{"compound": "Al8SbAs7", "space_group": "F-43m", "method": "r²SCAN", "density [g/cm³]": 3.79, "energy above competing phases [meV/atom]": 20, "cohesive energy [eV/atom]": 3.77}
{"compound": "RuZn8Ge7As12P4", "space_group": "P1", "method": "r²SCAN", "energy of formation [eV/atom]": -0.2}
{"compound": "Al2TeSe", "space_group": "P-6m2", "method": "r2SCAN+rVV10", "net moment [μB/atom]": 0.0}
{"compound": "Cs2Na2As", "space_group": "R-3m", "system": "(0001) surface", "method": "r2SCAN+rVV10", "work function [eV]": 2.4}
{"compound": "Co1 Pt8", "space_group": "No. 139", "system": "(301)-oriented surface", "method": "r²SCAN", "adsorption energy of whole H2S in r2SCAN [eV]": -0.91}
{"compound": "Ba2Cd(BO3)2", "space_group": "C2/m", "system": "start: r²SCAN", "method": "GW (G0W0 from r2SCAN)", "calculated band gap [eV]": 5.9}
{"compound": "C1 Re2", "space_group": "No. 60", "method": "r²SCAN", "bulk modulus [GPa]": 366, "lab value": "C1 Re2 (P63/mmc): bulk modulus 375 GPa (single crystal, single-crystal XRD under compression)"}
{"compound": "Ag3 Hg2 In3 Te8", "space_group": "No. 81", "method": "r2SCAN+rVV10", "net moment [μB/atom]": 0.0}